Calculated properties

Crystal  Symmetry  System  Method  Remark  Result  measured
Na<sub>3</sub>H<sub>6</sub>TaO<sub>7</sub>  R3  +2.4% biaxial strain parallel to (0001)  DFT (LDA)  doubtful  reciprocal of the direction-averaged inverse hole effective mass 5.334 m₀  -
CdMnSe2  Pm  +3% biaxial strain in the (100) plane  PBE0  -  maximum local spin moment 4.499 μB  -
Heusler FeCo<sub>2</sub>Ge  -  -  MACE-MPA-0 (machine-learned potential)  -  atomic volume 11.8 Å³/atom  -
CuPt-ordered InGaP<sub>2</sub>  R3m  biaxially strained by +1.5% in the (0001) plane, cell otherwise fixed  DFT-PBE  -  minimum optical phonon frequency ω<sub>min</sub> at the Γ point (imaginary modes negative) 65.52 cm-1  -
NaNbS2  P63/mmc  -1.2% biaxial strain in the (10-10) plane  PET-MAD-S 1.6 (machine-learned potential)  -  minimum optical phonon frequency ω<sub>min</sub> at the Γ point (imaginary modes negative) 56.60 cm-1  -
AlPO<sub>4</sub> (aluminum phosphate)  I-4  -  DFT-r2SCAN  -  a-axis length 4.997 Å; unit-cell edge length c 7.385 Å; calculated density 2.196 g/cm^3; average nearest-neighbor distance ⟨d<sub>NN</sub>⟩ 1.562 Å; shortest O–neighbor distance in the first coordination shell 1.527 Å; longest center-to-vertex distance in the O coordination polyhedron 1.527 Å  a = 4.85, c = 6.6 Å (diffraction); AlPO4 (berlinite (trigonal), P3121): density 2.62 g/cm³ (from lattice parameters)
trigonal Hg3SSeTe  P3m1  -  Stillinger-Weber (force field)  -  stiffness matrix element C44 16.40 GPa; Hill-averaged Poisson ratio 0.351; polycrystalline P-wave velocity 3.005 km s⁻¹; v<sub>t</sub> (polycrystal) 1.440 km s⁻¹; Θ<sub>D</sub> (elastic) 157.4 K  -
NiTe  -  sheet, +1.2% biaxial strain in its plane  DFT-r2SCAN  doubtful  E<sub>strain</sub> 0.981 meV atom⁻¹  -
rutile germanium dioxide  P4<sub>2</sub>/mnm  -  AM05  -  Hill shear modulus 111.0 GPa; E<sub>VRH</sub> 283.0 GPa; stiffness matrix element C11 244.3 GPa; stiffness matrix element C12 174.6 GPa; stiffness matrix element C13 155.7 GPa  shear modulus 150 GPa (tetragonal), Young's modulus 378 GPa (tetragonal, isotropic average), C11 337.2 GPa (single crystal, ultrasonics), C12 188.2 GPa (single crystal, ultrasonics), C13 187.4 GPa (single crystal, ultrasonics)
BaSrZn<sub>2</sub>O<sub>2</sub>S<sub>2</sub>  Amm2  -1.5% biaxial strain parallel to (001)  DFT (LDA)  -  theoretical band gap 2.18 eV  -
InAl3O6  R-3  R-3 order with 50% unlike pairs  MACE-MPA-0 (machine-learned potential)  -  formation enthalpy -2.73 eV atom⁻¹  -
Ba2FeNbO6  P4/mmm  -  DFT (LDA)  not the ground state  average DOS within approximately ±0.2 eV of the Fermi level 0.268 states/eV per atom; spin polarization P close to the Fermi level -39.96 %; maximum local spin moment 3.068 μB  -
Ba<sub>2</sub>Ag<sub>2</sub>PSb  P-6m2  in the Ba<sub>2</sub>Ag<sub>2</sub>PAs lattice  DFT-PBEsol  -  stiffness matrix element C44 35.93 GPa  -
tetragonal perovskite strontium hafnate  -  -  DFT-r2SCAN  -  minimum optical phonon frequency ω<sub>min</sub> at the Γ point (imaginary modes negative) -74.88 cm-1  -
W4Se5Te3  Pm  -  optB88-vdW  doubtful: it includes the strain energy of another functional's geometry  formation enthalpy -0.33 eV atom⁻¹  -
ZnSiN2  R3m  +1.5% biaxial strain in the (0001) plane  DFT-PBE  -  minimum optical phonon frequency ω<sub>min</sub> at the Γ point (imaginary modes negative) 167.7 cm-1  -
BaSrLaRuO<sub>6</sub>  R3  -4.5% biaxial strain parallel to (0001)  AM05  doubtful: the gap is so narrow that the bands may be crossed or inverted  theoretical band gap 0.13 eV  -
LiCuS  P6<sub>3</sub>/mmc  biaxially strained by +3% in the (0001) plane, cell otherwise fixed  DFT-PBE  -  electron effective mass m* 0.12 m₀  -
xenotime yttrium phosphate  -  -  PBE0+D3(BJ)-ATM  -  theoretical direct gap E<sub>g</sub>,dir 8.537 eV  optical gap 8.55 eV (powder, 7 K, exciton peak in VUV luminescence excitation spectrum)
TaW<sub>2</sub>Nb<sub>2</sub>  I4/mmm  -  DFT (LDA)  -  atomic volume 16.5 Å³/atom  -
Li2GaVO4  C2/m  -  DFT (LDA)  -  average DOS within approximately ±0.2 eV of the Fermi level 0.351 states/eV per atom; spin polarization P close to the Fermi level 99.77 %; maximum local spin moment 1.763 μB  -
NiCu  P-6m2  -  DFT-PBEsol  -  calculated density 9.362 g/cm^3; average nearest-neighbor distance ⟨d<sub>NN</sub>⟩ 2.469 Å; a-axis length 2.469 Å; unit-cell edge length c 4.106 Å; average distance from the Ni site to its 12 nearest neighbors 2.484 Å  -
In5GaN6  P3m1  -1% uniaxial strain along [11-20]  DFT-r2SCAN  -  E<sub>strain</sub> 0.841 meV atom⁻¹; σ (uniaxial, tension positive) -1.702 GPa  -
2H-SiC  P63mc  at 10 GPa  GW (G₀W₀@PBE)  -  theoretical direct gap E<sub>g</sub>,dir 5.064 eV  SiC (3C, F-43m) at ambient pressure: smallest direct gap 6.0 eV (298 K)